| formula | space group | system | method | remark | result | experimental value |
|---|---|---|---|---|---|---|
| Co2Fe9Mo3 | Amm2, No. 38 | under 15 GPa pressure | DFT (PBEsol) | - | DOS near EF (about ±0.4 eV) 1.087 states/eV per atom; spin polarization ratio near the Fermi energy -17.79 %; max. atomic spin moment ms 2.311 μB | - |
| CuIrSr2 | R3m, No. 160 | - | PET-OMat-S (machine-learned potential) | - | GH 19.00 GPa; VRH-averaged elastic modulus E 48.58 GPa; elastic constant C11 82.08 GPa; elastic constant C12 34.23 GPa; elastic constant C13 13.75 GPa; elastic constant C33 54.89 GPa | - |
| KAuCdS2 | P2/c | - | PET-MAD-S 1.6 (machine-learned potential) | - | E_form -0.87 eV atom⁻¹ | - |
| Zr4VGe3 | I4/mcm | - | DFT (PBEsol) | - | E_form -0.79 eV atom⁻¹ | - |
| CoFeMnPd | I-4m2, No. 119 | - | DFT (PBEsol) | not the ground state | average volume per atom 11.6 Å3/atom | - |
| Se2TeZn3 | P3m1, No. 156 | - | SevenNet-0 (machine-learned potential) | - | E_form -0.63 eV atom⁻¹ | - |
| CrGd2O6 | I-42m, No. 121 | - | DFT (PBEsol) | - | conduction-band effective mass 1.38 m0 | - |
| AsPPb2Rb2 | R3m, No. 160 | - | DFT (PBEsol) | - | E_form -0.28 eV atom⁻¹ | - |
| Sc2ZrPd | P4/mmm | - | MACE-MPA-0 (machine-learned potential) | - | GH 32.84 GPa; VRH-averaged elastic modulus E 86.63 GPa; elastic constant C11 134.6 GPa; elastic constant C12 43.78 GPa; elastic constant C13 66.40 GPa; elastic constant C33 97.21 GPa | - |
| AgCNSe | Pnnm, No. 58 | - | r2SCAN meta-GGA | - | conduction-band effective mass 0.52 m0 | - |
| A15 Cr3Ir | - | under 15 GPa pressure | r2SCAN meta-GGA | - | average volume per atom 11.7 Å3/atom | Cr3Ir (Pm-3n) at ambient pressure: volume 12.85 Å³/atom (diffraction) |
| Br6CaIn | Fm-3m, No. 225 | - | SCAN+rVV10 | - | DOS near EF (about ±0.2 eV) 1.027 states/eV per atom | - |
| O6PbRuSr2 | P4/mmm, No. 123 | - | SevenNet-l3i5 (machine-learned potential) | - | average volume per atom 14.2 Å3/atom | - |
| Pb4Se2SnTe3 | R3m, No. 160 | - | TASK | - | hole effective mass (harmonic mean over directions) 0.211 m0 | - |
| SbTi | P2_13, No. 198 | - | DFT (PBEsol) | - | E_form -0.57 eV atom⁻¹ | SbTi (P63/mmc): formation enthalpy -126.6 kJ/mol (powder, 298 K, high-temperature direct synthesis calorimetry) |
| Co3Ni | P6_3/mmc, No. 194 | under 8 GPa pressure | r2SCAN meta-GGA | - | calculated bandgap energy 0.00 eV | - |